Computed values

Formula; Symmetry; System; Theory; Result; experiment
monoclinic SrCaW2O8; C2/m; -; an estimate of Ce³⁺'s light (r²SCAN+U ΔSCF and a learned potential's force constants); "Ce(III) luminescence Stokes shift (est.) 0.39 eV; estimated FWHM of each of the two Ce³⁺ emission bands at 300 K 260 meV"; -
rhombohedral RbHf2Zr2N5; R-3m; -; r²SCAN; bulk modulus K 174 GPa; -
monoclinic Cu6IrO8; P2/m; -; r²SCAN; "density 6.40 g/cc; decomposition energy (negative if stable) 135 meV per atom; energy of cohesion 4.22 eV per atom; D(E_F) 0.21 per eV per atom"; -
tetragonal lithium gallium sulfide; P-4m2; face: (0 0 1); r²SCAN+rVV10; "weighted surface energy of the Wulff shape 0.70 J/m^2; Wulff area ratio A_{hkl}/A_total for the dominant form 74 %; flatness of the Wulff polyhedron 1.24; crystal elongation from the Wulff construction 1; Wulff shape sphericity Ψ 0.91; E_f of a 5 nm nanoparticle -1.059 eV per atom"; -
monoclinic Zn12InHfTi4O7N11; Pc; -; r²SCAN; volume per atom 12.3 Å³/atom; -
orthorhombic Ba2CeCdO5; Ima2; -; r²SCAN; formation energy from the elements -2.78 eV per atom; -
tetragonal MgAg6In; P4/mmm; -; r²SCAN; formation energy from the elements -0.09 eV per atom; -
gamma-sodium metaaluminate; -; -; r²SCAN; "density 2.74 g/cc; decomposition energy (negative if stable) -102 meV per atom; energy of cohesion 5.40 eV per atom"; NaAlO2 (Pna21): density 2.69 g/cm³
hexagonal YCo3B2(10-11) slab; P6/mmm; -; RPBE; ΔE_N (RPBE) -1.14 eV; -
monoclinic Ca2CrTc2O12; P21; -; r²SCAN; volume per atom 16.7 Å³/atom; -
orthorhombic MnCo2B(111) slab; Pnma; -; r²SCAN; E_surf 2.68 J/m^2; -
triclinic SrBi7V8O32; P1; spin-unpolarized; r²SCAN; volume per atom 13.4 Å³/atom; -
Ni2Th7O12; P-3m1; -; r²SCAN; "density 10.06 g/cc; decomposition energy (negative if stable) 36 meV per atom; energy of cohesion 7.66 eV per atom; D(E_F) 0.09 per eV per atom"; -
cubic CrReO6; Fm-3m; -; r²SCAN; volume per atom 12.3 Å³/atom; -
monoclinic KVO2(SO4)·3H2O(001) slab; P21; -; HSE06, with the vacuum from r²SCAN+rVV10; hybrid-functional (HSE06) electron affinity at the most stable facet 3.83 eV; -
cubic Ni4SnSb12; Im-3; -; r²SCAN; formation energy from the elements -0.06 eV per atom; -
Co7Te3O20; P2/m; -; r²SCAN+U; formation energy from the elements -1.15 eV per atom; -
HfNb2C2; P-3m1; -; r²SCAN; "density 9.51 g/cc; energy of cohesion 7.59 eV per atom; D(E_F) 0.59 per eV per atom"; -
α-tetraphosphorus heptasulfide; -; scheme: MBD, parts: molecules; HSE06 without dispersion (on r²SCAN+rVV10's structures); E_latt (HSE06, no vdW correction) -1.1 kJ mol⁻¹; -
triclinic Ag2Cu2MgCdSi2Te8; P1; -; r²SCAN+rVV10; net spin moment 0.00 μB per atom; -
tetragonal RbAg2Te2; I4/mmm; -; r²SCAN; formation energy from the elements -0.49 eV per atom; -
triclinic Hg6Cd11SnSe6S12; P1; -; r²SCAN+rVV10; calculated energy gap 0.60 eV; -
HfPt6Ag; P4/mmm; -; r²SCAN; formation energy from the elements -0.60 eV per atom; -
orthorhombic Ba5(BO3)3Br; Pnma; -; r²SCAN+rVV10; formation energy from the elements -3.03 eV per atom; -